{"formula": "cubic Sr6HfO8", "sg": "#225", "xc": "HSE06 hybrid DFT", "E_f [eV atom⁻¹]": -2.98}
{"formula": "tetragonal AgBSe2", "sg": "#122", "xc": "r2SCANh", "E_f [eV atom⁻¹]": -0.16}
{"formula": "trirutile Bi2MgO6", "xc": "r2SCAN meta-GGA", "E_f [eV atom⁻¹]": -1.39}
{"formula": "sigma-Nb2Al", "xc": "r2SCAN meta-GGA", "E_f [eV atom⁻¹]": -0.35}
{"formula": "α-Ga2O3", "sg": "R-3c", "xc": "HSE06 hybrid DFT", "E_f [eV atom⁻¹]": -1.93, "experiment": "Ga2O3 (C2/m): formation enthalpy = -1083.5 kJ/mol (298 K)"}
{"formula": "spinel CoFe2O4", "sg": "#227", "xc": "r2SCAN meta-GGA", "E_f [eV atom⁻¹]": -1.52, "experiment": "formation enthalpy = -1088.7 kJ/mol, or -1.6119 eV/atom (cubic, 298 K)"}
{"formula": "FeAl", "sg": "P4/mmm", "xc": "r2SCAN meta-GGA", "E_f [eV atom⁻¹]": -0.20, "experiment": "FeAl (Pm-3m): formation enthalpy = -50 kJ/mol, or -0.26 eV/atom (thermochemical measurement)"}
{"formula": "tetragonal CaIr2GaSi", "sg": "#129", "xc": "r2SCAN meta-GGA", "E_f [eV atom⁻¹]": -0.90}
{"formula": "tetragonal Pb2SnO4", "sg": "#135", "xc": "r2SCAN+rVV10", "E_f [eV atom⁻¹]": -1.58}
{"formula": "2H-WTe2", "sg": "P63/mmc", "xc": "r2SCAN+D4", "E_f [eV atom⁻¹]": -0.09, "experiment": "WTe2 (Pmn21): formation enthalpy = -38 kJ/mol (single crystal, 298.15 K, fluorine combustion calorimetry)"}
{"formula": "GeTe2", "sg": "P21/c", "xc": "r2SCAN+rVV10", "E_f [eV atom⁻¹]": -0.02}
{"formula": "monoclinic Pb2Se3", "sg": "#12", "xc": "optB86b-vdW", "E_f [eV atom⁻¹]": -0.34}
{"formula": "Pt2S3", "sg": "R-3m", "xc": "r2SCAN+rVV10", "E_f [eV atom⁻¹]": -0.40}
{"formula": "hexagonal Ti4GaN2", "sg": "#194", "xc": "r2SCAN meta-GGA", "E_f [eV atom⁻¹]": -1.38}
{"formula": "hexagonal YbAuIn", "sg": "#189", "xc": "r2SCAN meta-GGA", "E_f [eV atom⁻¹]": -0.80}
{"formula": "triclinic Cs4FeO3", "sg": "#2", "xc": "r2SCAN+U", "E_f [eV atom⁻¹]": -1.40}